Computed values

HSE06 hybrid DFT predicts that the (010) monoclinic Cd1 Se1 Te1 Zn1 surface (#9) (film 12.9 angstroms in thickness) has an electron affinity of 3.75 eV.

r²SCAN+D3(BJ) predicts that Cl$_{O}$ in antiperovskite Ca$_{3}$SnO (on 1 of 7 sublattice sites) has a substitution energy of 4.01 eV.

mBEEF predicts that neutral Ru$_{Y}$ in tetragonal Ga4 Ni3 Ru1 Y2 (#115) (30-atom host supercell) has a density of states within about 0.4 eV of the Fermi level of 0.528 states/eV per atom.

HSE06 hybrid DFT gives Cl$_{O}$ in rhombohedral Ba2 Bi1 O6 Ta1 (#148) (on 1 of 24 sublattice sites) a calculated widest gap near the Fermi level of 3.038 eV and a calculated gap between filled and empty levels of 0.000 eV. When Ba2 Bi1 O6 Ta1 (R-3) is measured, the band gap is 3.2 eV (film, 40 nm, optical absorption).

HSE06 hybrid DFT predicts that As substituting for P (site 2 of 2) in KNaMg2P2 (P4mm) (1 in 8) has a calculated widest gap near the Fermi level of 2.102 eV and a calculated gap between filled and empty levels of 2.102 eV.

HSE06 hybrid DFT gives rhombohedral Ga1 Ni1 O3 (#148) (remark: doubtful: the run may have ended in a false, metastable or unconverged electronic or spin state) a density of states within about 0.2 eV of the Fermi level of 0.165 states/eV per atom, a spin polarisation near the Fermi level of 100 % and a largest spin moment on one atom of 1.195 μB.

optB88-vdW predicts that tetragonal Cu2 Si4 Ti1 Zr1 (#99) has a density of states within about 0.4 eV of the Fermi level of 0.414 states/eV per atom.

GGA-PBEsol predicts that MgNbCo2 (P4/mmm) has a volume of 13.9 Å³/atom.

rVV10 predicts that monoclinic iridium(III) bromide (#12) has a formation energy of -0.57 eV/atom. As measured, IrBr3 (C2/m) has a formation enthalpy of -177.8 kJ/mol (298.15 K).

r2SCAN meta-GGA gives B substituting for C in HfZrCN (I-4m2) (1 in 8) a substitution energy of 0.89 eV.

GGA-PBEsol gives cubic La4 Po3 Te1 (#221) a density of states within about 0.4 eV of the Fermi level of 0.720 states/eV per atom, a highest zone-centre vibration of the computed cell of 139.3 cm⁻¹ and an energy of mixing from LaPo and LaTe in the Fm-3m structure of 5.929 meV/atom.

HSEsol gives the (010) orthorhombic Nb1 Ni1 Rh1 surface (#38) (film 3.6 angstroms in thickness) (remark: doubtful: it includes the strain energy of another functional's geometry) a surface energy of 2.76 J/m2.

HISS predicts that P$_{O}$ (4-fold site) in perovskite lanthanum lutetium oxide (on 1 of 24 sublattice sites) has a calculated widest gap near the Fermi level of 2.988 eV, a calculated gap between filled and empty levels of 2.045 eV, a net spin moment of the cell of 1 μB and a largest spin moment on one atom of 0.521 μB. In experiments on LaLuO3 (Pnma), the optical gap is 5.6 eV (at an unstated temperature, on a single crystal).

r2SCAN meta-GGA gives monoclinic Ag4 La5 (#12) a density of states within about 0.2 eV of the Fermi level of 1.163 states/eV per atom.

HSE06 hybrid DFT predicts that the (010) monoclinic Al2 Ga1 P2 Sb1 surface (#8) (film 4.0 angstroms in thickness) has an ionization energy of 6.04 eV.

optB86b-vdW predicts that the (10-10) surface of Nb2CoAl3 (P63/mmc) (13.3 Å film) (remark: doubtful: it includes the strain energy of another functional's geometry) has a surface energy of 2.22 J/m2.

HSE06 hybrid DFT gives the (100) orthorhombic La2 Sb1 surface (#62) (film 10.3 angstroms in thickness) (remark: doubtful: it includes the strain energy of another functional's geometry) a surface energy of 0.93 J/m2.

vdW-DF-cx gives the (010) beta-SrHN surface (film 5.8 angstroms in thickness) an electron affinity of 2.19 eV.

r2SCAN meta-GGA gives the (110) surface of Pb2SeO4F2 (C2/c) (8.7 Å film) an ionization energy of 6.23 eV.

HSE06 hybrid DFT gives Cr$_{V}$ in tetragonal Nb7 V1 (#139) (on 1 of 4 sublattice sites) a substitution energy of 1.23 eV.

GGA-PBEsol predicts that Ge$_{Ga}$ in rhombohedral lanthanum gallate (on 1 of 6 sublattice sites) has a substitution energy of 2.29 eV.

HSE06 hybrid DFT predicts that the (100) tetragonal O1 Sc3 Sn1 surface (#127) (film 6.2 angstroms in thickness) has a work function of 2.63 eV.

r2SCAN meta-GGA gives monoclinic Bi1 La3 O3 (#12) a calculated widest gap near the Fermi level of 0.835 eV and a calculated gap between filled and empty levels of 0.835 eV.

LAK predicts that La2YScO6 (R3) has a formation energy of -3.80 eV/atom.

GGA-PBEsol gives neutral B$_{i}$ in tetragonal Pd1 Ta2 (#129) (24-atom host supercell) a density of states within about 0.4 eV of the Fermi level of 0.733 states/eV per atom.

rev-vdW-DF2 gives the (110) surface of Sc3AuGa2 (P4/mmm) (7.2 Å film) (remark: doubtful: it includes the strain energy of another functional's geometry) a surface energy of 1.33 J/m2.

GGA-PBEsol gives neutral V$_{N}$ (site 1 of 3) in orthorhombic Ca1 N4 Sr2 W1 (#31) (32-atom host supercell) a net spin moment of the cell of 1 μB.

r2SCAN meta-GGA gives CrZrCN (R3m) (remark: not the ground state; doubtful: it includes the strain energy of another functional's geometry) a formation energy of -0.91 eV/atom.

r²SCAN+D3(BJ)-ATM predicts that Cu$_{Rh}$ in cubic Nb1 Rh3 (#221) (8.33% Cu doping) has a density of states within about 0.4 eV of the Fermi level of 0.606 states/eV per atom.

HSE06 hybrid DFT gives the (311) cubic trinickel silicide surface (#221) (film 7.3 angstroms in thickness) a density of states within about 0.2 eV of the Fermi level of 0.479 states/eV per atom.

PET-OMat-S (machine-learned potential) predicts that TiNb2Mo4Al (C2/m) has a volume of 16.3 Å³/atom.

MACE-MPA-0 (machine-learned potential) predicts that neutral Al$_{In}$ in cubic Al4 Cu1 In1 O8 (#216) (supercell size: 56 atoms, reference: pure elements) has a formation energy of -3.64 eV.